formula	space group	case	measured	theory	average volume per atom [Å³ per atom]
PtSnWSe6	P3m1	-	-	rev-vdW-DF2	23
Mg3SeTe2	P3m1, No. 156	+0.5% biaxial strain in the (0001) plane	-	LDA	31
KSnAs	P63mc	-	volume = 31.21 Å³/atom (diffraction)	PET-OMAD-S+D3(BJ) (machine-learned potential)	29
Na2TaNbO6	R3	+0.5% uniaxial strain along [0001]	-	PBE	12
Si3Ge2Sn	P3m1, No. 156	-1.2% biaxial strain in the (10-10) plane	-	PBEsol	23
Sc3YIn2Ga3N9	P31m, No. 157	-3% uniaxial strain along [1-100]	-	PBEsol	11
In4Ga3AlN8	P3m1	-1% biaxial strain in the (11-20) plane	-	r²SCAN	13
Fe3Co2Mn	P4/mmm, No. 123	-3% biaxial strain in the (001) plane	-	PET-OMat-S (machine-learned potential)	11
Pb2ZrSnO6	Pmm2, No. 25	+1.5% uniaxial strain along [100]	-	PBE	15
NiMnP	P-62m	-	-	PBEsol	11
ZrNbGe2S8	Immm	-	-	PBE	21
ordered Cd0.5Hg0.5S	P3m1, No. 156	-	-	PBEsol	25
Co	Fm-3m	-	volume = 11.17 Å³/atom (diffraction)	revTPSS	10
stishovite (SiO2)	P42/mnm	-2.4% uniaxial strain along [110]	unstrained SiO2 (P42/mnm): volume = 7.79 Å³/atom (diffraction)	PBEsol	8
DyMn6Sn6	P6/mmm, No. 191	-	-	PBE	18
FeCo5Pt6	Cmmm, No. 65	+3% biaxial strain in the (001) plane	-	MACE-MPA-0 (machine-learned potential)	14
InGaAsP	Pmm2	-	-	PBEsol	24
ordered CuTe0.5Se0.5	P3m1, No. 156	-	-	LDA	20
Fe9Co7	Pm-3m, No. 221	-0.8% uniaxial strain along [110]	-	MEAM (force field)	12
ordered Sn0.25Ge0.25Si0.5O2	Pm, No. 6	-0.75% biaxial strain in the (100) plane	-	rigid-ion Morse (force field)	9
InGa4AlN6	P3m1, No. 156	-2% uniaxial strain along [0001]	-	GFN1-xTB (tight binding)	13
elpasolite Rb2KCrF6	-	-	volume = 17.14 Å³/atom (diffraction)	PBE	18
TiPt3SSe7	Pm, No. 6	at 2 GPa	-	r²SCAN+D3(BJ)	20
WSeO6	P4mm, No. 99	-	-	PBEsol	13
Cs2HgSe	Fm-3m, No. 225	-	-	MACE-MPA-0 (machine-learned potential)	41
Ga5AlSb6	P3m1	-	-	SevenNet-0+D3(BJ) (machine-learned potential)	29
Co2NiSi6	P-3m1, No. 164	-1% biaxial strain in the (0001) plane	-	PET-OMat-S (machine-learned potential)	13
CaC2-I	-	-	CaC2 (P-1): volume = 16.32 Å³/atom (diffraction)	PET-MAD-S 1.6 (machine-learned potential)	16
ordered YGa1.5Al0.5N3	P3m1, No. 156	-	-	PBEsol	11
ordered Si0.75Ge0.25O2	Pmmm, No. 47	-	-	rigid-ion Morse (force field)	9
W2MoReSe8	Pm, No. 6	-2.4% uniaxial strain along [100]	-	PBE+D3(BJ)	20
WRu	P-6m2, No. 187	-	-	LDA	14